{"formula": "TiFeAs", "sg": "Pnma", "xc": "r²SCAN", "maximum atomic magnetic moment μ_max [μB]": 2.50, "magnetisation μ_0M [T]": 0.00, "absolute value of the spin polarization at E_F [%]": 0.0, "energy gain of the FM state over the most stable alternative spin configuration [meV per magnetic atom]": -39}
{"formula": "ScFe6Be6", "sg": "Immm", "xc": "r²SCAN", "remark": "the magnetic order is undecided", "maximum atomic magnetic moment μ_max [μB]": 2.37, "magnetisation μ_0M [T]": 0.90, "absolute value of the spin polarization at E_F [%]": 39, "energy gain of the FM state over the most stable alternative spin configuration [meV per magnetic atom]": 0.0}
{"formula": "Na2Cr2TcO6", "sg": "Cm", "xc": "r2SCAN+U", "remark": "the magnetic order is undecided", "maximum atomic magnetic moment μ_max [μB]": 2.41, "magnetisation μ_0M [T]": 0.28, "energy gain of the FM state over the most stable alternative spin configuration [meV per magnetic atom]": -65}
{"formula": "Gd2C3", "sg": "I-43d", "xc": "r²SCAN", "maximum atomic magnetic moment μ_max [μB]": 7.02, "magnetisation μ_0M [T]": 0.00, "absolute value of the spin polarization at E_F [%]": 0.0, "energy gain of the FM state over the most stable alternative spin configuration [meV per magnetic atom]": -50}
{"formula": "BaMn(BO3)2", "sg": "R-3", "xc": "r²SCAN", "maximum atomic magnetic moment μ_max [μB]": 2.53, "magnetisation μ_0M [T]": 0.00, "energy gain of the FM state over the most stable alternative spin configuration [meV per magnetic atom]": -1}
{"formula": "MgNiMnO4", "sg": "P4122", "xc": "r2SCAN+U", "maximum atomic magnetic moment μ_max [μB]": 2.61, "magnetisation μ_0M [T]": 0.16, "energy gain of the FM state over the most stable alternative spin configuration [meV per magnetic atom]": -18}
{"formula": "3R-NbS2", "xc": "r2SCAN+D4", "remark": "the magnetic order is undecided", "maximum atomic magnetic moment μ_max [μB]": 0.45, "absolute value of the spin polarization at E_F [%]": 75}
{"formula": "LuFe4Ge2", "sg": "Pnnm", "xc": "GGA-PBE", "maximum atomic magnetic moment μ_max [μB]": 1.94, "magnetisation μ_0M [T]": 0.00, "absolute value of the spin polarization at E_F [%]": 0.0, "energy gain of the FM state over the most stable alternative spin configuration [meV per magnetic atom]": -24, "measured": "ordered moment 0.44 μB (orthorhombic low-temperature phase, powder, for Fe, neutron diffraction)"}
{"formula": "Ta4MnB5", "sg": "Cmcm", "xc": "r²SCAN", "remark": "the magnetic order is undecided", "maximum atomic magnetic moment μ_max [μB]": 2.41, "magnetisation μ_0M [T]": 0.25, "absolute value of the spin polarization at E_F [%]": 5, "energy gain of the FM state over the most stable alternative spin configuration [meV per magnetic atom]": 2}
{"formula": "NaV7O8", "sg": "Fm-3m", "xc": "r²SCAN", "maximum atomic magnetic moment μ_max [μB]": 2.09, "magnetisation μ_0M [T]": 0.00, "absolute value of the spin polarization at E_F [%]": 0.0, "energy gain of the FM state over the most stable alternative spin configuration [meV per magnetic atom]": -321}
{"formula": "TlNi2S2", "sg": "I4/mmm", "xc": "r2SCAN+rVV10", "maximum atomic magnetic moment μ_max [μB]": 0.47, "magnetisation μ_0M [T]": 0.00, "absolute value of the spin polarization at E_F [%]": 0.0, "energy gain of the FM state over the most stable alternative spin configuration [meV per magnetic atom]": -5}
{"formula": "FeOs2O6", "sg": "C2/m", "xc": "r2SCAN+U", "maximum atomic magnetic moment μ_max [μB]": 3.93, "magnetisation μ_0M [T]": 0.50, "absolute value of the spin polarization at E_F [%]": 12, "energy gain of the FM state over the most stable alternative spin configuration [meV per magnetic atom]": 78.8}
{"formula": "Rb2AgCrF6", "sg": "Fm-3m", "xc": "r2SCAN+U", "maximum atomic magnetic moment μ_max [μB]": 2.42, "magnetisation μ_0M [T]": 0.00, "energy gain of the FM state over the most stable alternative spin configuration [meV per magnetic atom]": 0.0}
{"formula": "ScV3O6", "sg": "R3", "xc": "r2SCAN+rVV10", "maximum atomic magnetic moment μ_max [μB]": 1.44, "magnetisation μ_0M [T]": 0.00, "energy gain of the FM state over the most stable alternative spin configuration [meV per magnetic atom]": -5}
{"formula": "PbFeU6O16", "sg": "Imm2", "xc": "r2SCAN+U+rVV10", "remark": "the magnetic order is undecided", "maximum atomic magnetic moment μ_max [μB]": 3.52, "magnetisation μ_0M [T]": 0.45, "absolute value of the spin polarization at E_F [%]": 100, "energy gain of the FM state over the most stable alternative spin configuration [meV per magnetic atom]": 0.0}
{"formula": "Zr2AgIn", "sg": "I4/mmm", "xc": "r²SCAN", "remark": "the magnetic order is undecided", "maximum atomic magnetic moment μ_max [μB]": 0.47, "magnetisation μ_0M [T]": 0.00, "absolute value of the spin polarization at E_F [%]": 0.0, "energy gain of the FM state over the most stable alternative spin configuration [meV per magnetic atom]": -1}